At the GGA-PBEsol level, K2GeBr3Cl2I [Cm, no. 8] shows a mass per unit volume of 3.555 g cm⁻³, a mean NN distance of 2.634 angstrom, an a-axis lattice constant of 10.04 angstrom, a cell length b of 10.90 angstrom, a lattice parameter c of 7.075 angstrom and a conventional unit cell angle β of 134.8 degrees.
When ZnTe (zincblende, F-43m) is measured, the density is 5.72 g/cm³ (300 K). According to GGA-PBEsol, rock salt ZnTe has a mass per unit volume of 7.109 g cm⁻³, a mean NN distance of 2.825 angstrom, an a-axis lattice constant of 5.649 angstrom and a mean Zn-site bond distance (CN = 6) of 2.825 angstrom.
At the r²SCAN level, the barium calcium oxide Ba2CaO3 [P-3m1, no. 164] shows a mass per unit volume of 5.386 g cm⁻³, a mean NN distance of 2.622 angstrom, an a-axis lattice constant of 3.730 angstrom, a lattice parameter c of 9.284 angstrom and a mean O-site bond distance (CN = 6) of 2.655 angstrom.
At the r²SCAN level, ScHf3C2Te2 [P-3m1, no. 164] (ordered, space group P-3m1, 0% unlike pairs) shows a mass per unit volume of 10.09 g cm⁻³, a mean NN distance of 2.488 angstrom, an a-axis lattice constant of 3.530 angstrom and a lattice parameter c of 26.23 angstrom.
In the lab, YTaO4 (P2/c) shows a = 5.109, c = 5.296 Å (powder, synchrotron X-ray diffraction, on the paper's own axes). In the lab, YTaO4 (M' monoclinic, P2/c) shows a density of 7.55 g/cm³ (lightly doped phosphor). According to GGA-PBEsol, M'-YTaO4 has a mass per unit volume of 7.630 g cm⁻³, a mean NN distance of 1.978 angstrom, an a-axis lattice constant of 5.105 angstrom, a cell length b of 5.422 angstrom, a lattice parameter c of 5.287 angstrom and a conventional unit cell angle β of 96.74 degrees.
At the HSE06+D3 level, SbH4Br [P4/nmm, no. 129] shows a mass per unit volume of 3.712 g cm⁻³, a mean NN distance of 1.842 angstrom, an a-axis lattice constant of 6.273 angstrom, a lattice parameter c of 4.678 angstrom and a mean Sb-site bond distance (CN = 4) of 1.680 angstrom.
At the r²SCAN level, the La-Ru-Cu compound La4Ru3Cu [Pmm2, no. 25] shows a mass per unit volume of 8.015 g cm⁻³, a mean NN distance of 2.493 angstrom, an a-axis lattice constant of 4.411 angstrom, a cell length b of 4.579 angstrom, a lattice parameter c of 9.462 angstrom and an average distance from the Ru site to the atoms in its nearest-neighbour shell of 2.989 angstrom.
According to r²SCAN, the niobium ruthenium germanide NbRu4Ge3 [I4/mmm, no. 139] has a mass per unit volume of 10.42 g cm⁻³, a mean NN distance of 2.636 angstrom, an a-axis lattice constant of 4.296 angstrom, a lattice parameter c of 12.35 angstrom and a mean Nb-site bond distance (CN = 8) of 2.662 angstrom.
According to r²SCAN, Hf2Si6C7Ge [R3m, no. 160] has a mass per unit volume of 5.567 g cm⁻³, a mean NN distance of 1.958 angstrom, an a-axis lattice constant of 3.249 angstrom, a lattice parameter c of 66.79 angstrom and a mean Hf-site bond distance (CN = 4) of 2.120 angstrom.
At the r²SCAN level, MnVO4 [Cmmm] shows a mass per unit volume of 4.922 g cm⁻³, a mean NN distance of 1.903 angstrom, an a-axis lattice constant of 6.277 angstrom, a cell length b of 6.326 angstrom, a lattice parameter c of 2.886 angstrom and a mean Mn-site bond distance (CN = 6) of 1.907 angstrom.
At the GGA-PBEsol level, VMn2Ge [P4/mmm] shows a mass per unit volume of 8.370 g cm⁻³, a mean NN distance of 2.470 angstrom, an a-axis lattice constant of 3.964 angstrom, a lattice parameter c of 2.947 angstrom and a mean Ge-site bond distance (CN = 8) of 2.470 angstrom.
At the r²SCAN level, the Nb-Cu compound Nb3Cu5 [P4/mmm, no. 123] shows a mass per unit volume of 8.868 g cm⁻³, a mean NN distance of 2.610 angstrom, an a-axis lattice constant of 2.734 angstrom, a lattice parameter c of 14.94 angstrom and an average distance from the Nb site to the atoms in its nearest-neighbour shell of 2.851 angstrom.
In the lab, GaSe (phase not stated) shows a density of 5.03 g/cm³ (298 K). At the r²SCAN level, the gallium selenide GaSe [Fm-3m, no. 225] shows a mass per unit volume of 6.032 g cm⁻³, a mean NN distance of 2.735 angstrom, an a-axis lattice constant of 5.471 angstrom and a minimum nearest-neighbour distance for Ga of 2.735 angstrom.
According to r²SCAN, PbGe2SeTe2 [Immm, no. 71] has a mass per unit volume of 6.875 g cm⁻³, a mean NN distance of 2.952 angstrom, an a-axis lattice constant of 4.263 angstrom, a cell length b of 6.038 angstrom, a lattice parameter c of 12.89 angstrom and a mean Pb-site bond distance (CN = 6) of 3.141 angstrom.
At the rev-vdW-DF2 level, InSc3N3Sb [P3m1, no. 156] shows a mass per unit volume of 4.539 g cm⁻³, a mean NN distance of 2.338 angstrom, an a-axis lattice constant of 3.603 angstrom, a lattice parameter c of 13.45 angstrom and an average distance from the Sc site to the atoms in its nearest-neighbour shell of 2.097 angstrom.
According to r²SCAN, the niobium cobalt antimonide Nb2CoSb [P21/m, no. 11] has a mass per unit volume of 8.631 g cm⁻³, a mean NN distance of 2.533 angstrom, an a-axis lattice constant of 5.409 angstrom, a cell length b of 3.735 angstrom, a lattice parameter c of 7.344 angstrom and a conventional unit cell angle β of 108.1 degrees.
According to GGA-PBEsol, Eu2SnSeTe2 [Immm, no. 71] has a mass per unit volume of 6.813 g cm⁻³, a mean NN distance of 3.079 angstrom, an a-axis lattice constant of 4.376 angstrom, a cell length b of 6.303 angstrom, a lattice parameter c of 13.37 angstrom and a mean Eu-site bond distance (CN = 6) of 3.127 angstrom.
At the r²SCAN level, the palladium platinum silicide PdPt3Si8 [Pm-3m, no. 221] shows a mass per unit volume of 7.953 g cm⁻³, a mean NN distance of 2.491 angstrom, an a-axis lattice constant of 5.762 angstrom and a mean Si-site bond distance (CN = 4) of 2.495 angstrom.
According to GGA-PBEsol, ordered SrAuAs0.5Sb0.5 [P-6m2, no. 187] has a mass per unit volume of 8.248 g cm⁻³, a mean NN distance of 2.875 angstrom, an a-axis lattice constant of 4.577 angstrom, a lattice parameter c of 8.499 angstrom and a mean Sr-site bond distance (CN = 14) of 3.514 angstrom.
At the r²SCAN level, ordered Nb0.5Ta0.5 [Cmmm, no. 65] shows a mass per unit volume of 12.60 g cm⁻³, a mean NN distance of 2.857 angstrom, an a-axis lattice constant of 3.304 angstrom, a cell length b of 4.662 angstrom, a lattice parameter c of 4.686 angstrom and a mean Ta-site bond distance (CN = 8) of 2.862 angstrom.
At the r²SCAN level, the platinum gold arsenide PtAuAs2 [P-3m1, no. 164] shows a mass per unit volume of 11.69 g cm⁻³, a mean NN distance of 2.630 angstrom, an a-axis lattice constant of 4.002 angstrom, a lattice parameter c of 5.550 angstrom and a mean As-site bond distance (CN = 6) of 2.703 angstrom.
At the rVV10 level, the tin vanadium sulfide SnVS4 [P-3m1, no. 164] shows a mass per unit volume of 3.952 g cm⁻³, a mean NN distance of 2.509 angstrom, an a-axis lattice constant of 3.550 angstrom, a lattice parameter c of 11.47 angstrom and a mean Sn-site bond distance (CN = 6) of 2.572 angstrom.
At the r²SCAN level, ordered Sr0.5Ca1.5Si0.5Ge0.5 [Cm, no. 8] shows a mass per unit volume of 2.928 g cm⁻³, a mean NN distance of 3.059 angstrom, an a-axis lattice constant of 15.80 angstrom, a cell length b of 9.777 angstrom, a lattice parameter c of 12.02 angstrom and a conventional unit cell angle β of 131.1 degrees.
At the HSE level, Mg2TlSbN4 [Pmn21, no. 31] shows a mass per unit volume of 6.278 g cm⁻³, a mean NN distance of 2.043 angstrom, an a-axis lattice constant of 6.903 angstrom, a cell length b of 5.949 angstrom, a lattice parameter c of 5.549 angstrom and a mean Tl-site bond distance (CN = 4) of 2.243 angstrom.
According to r2SCAN+rVV10, the Co-Cu-Sn compound Co3CuSn4 [P3m1, no. 156] has a mass per unit volume of 7.652 g cm⁻³, an a-axis lattice constant of 3.919 angstrom, a lattice parameter c of 11.67 angstrom and an average distance from the Sn site to the atoms in its nearest-neighbour shell of 3.011 angstrom.
As measured, Co2Si (Pnma) has a density of 7.28 g/cm³ (273 K). According to r²SCAN, Co2Si [P63/mmc] has a mass per unit volume of 7.809 g cm⁻³, a mean NN distance of 2.288 angstrom, an a-axis lattice constant of 3.852 angstrom, a lattice parameter c of 4.831 angstrom and an average distance from the Co site to the atoms in its nearest-neighbour shell of 2.475 angstrom.
At the r²SCAN level, the barium lead tin oxide BaPbSn2O6 [Amm2, no. 38] shows a mass per unit volume of 8.049 g cm⁻³, a mean NN distance of 2.176 angstrom, an a-axis lattice constant of 4.128 angstrom, a cell length b of 8.256 angstrom and a mean Sn-site bond distance (CN = 5) of 2.060 angstrom.
According to GGA-PBEsol, CoMn [P-3m1] has a mass per unit volume of 8.732 g cm⁻³, a mean NN distance of 2.386 angstrom, an a-axis lattice constant of 3.933 angstrom, a lattice parameter c of 9.702 angstrom and a mean Mn-site bond distance (CN = 8) of 2.406 angstrom.
At the r²SCAN level, the iron cadmium silicide FeCdSi5 [Ama2, no. 40] shows a mass per unit volume of 4.698 g cm⁻³, a mean NN distance of 2.371 angstrom, an a-axis lattice constant of 7.125 angstrom, a cell length b of 7.503 angstrom, a lattice parameter c of 8.163 angstrom and a mean Si-site bond distance (CN = 11) of 2.799 angstrom.
According to HSE, Lu6TeO12 [R-3, no. 148] has a mass per unit volume of 9.181 g cm⁻³, a mean NN distance of 2.073 angstrom, an a-axis lattice constant of 9.665 angstrom, a lattice parameter c of 9.185 angstrom and a mean Te-site bond distance (CN = 6) of 1.932 angstrom.
At the r2SCAN+D3(BJ) level, SbAs3Se2Te4 [Pm, no. 6] shows a mass per unit volume of 6.110 g cm⁻³, a mean NN distance of 2.806 angstrom, an a-axis lattice constant of 6.955 angstrom, a cell length b of 4.009 angstrom, a lattice parameter c of 10.16 angstrom and a conventional unit cell angle β of 103.2 degrees.
According to rev-vdW-DF2, the titanium molybdenum selenide Ti3MoSe8 [P-3m1, no. 164] has a mass per unit volume of 5.728 g cm⁻³, a mean NN distance of 2.553 angstrom, an a-axis lattice constant of 3.471 angstrom, a lattice parameter c of 24.21 angstrom and a mean Mo-site bond distance (CN = 6) of 2.578 angstrom.